DFT results

According to GGA-PBEsol, rhombohedral NaYS$_{2}$ in R-3m has an average volume per atom of 22.1 Å3/atom. When it is measured, the volume is 22.49 Å³/atom (302 K, diffraction). At the GGA-PBE level, Al2PSb in P-4m2 shows an average volume per atom of 25.2 Å3/atom. According to PBE+D3(BJ), rhombohedral ordered Mg$_{0.5}$Zn$_{0.5}$O in R-3m ((0001)-plane biaxial strain: +1.5%) has an average volume per atom of 9.8 Å3/atom. According to GGA-PBEsol, rock-salt LiCl in Fm-3m has an average volume per atom of 16.2 Å3/atom. As measured, it has a volume of 17.00 Å³/atom (diffraction).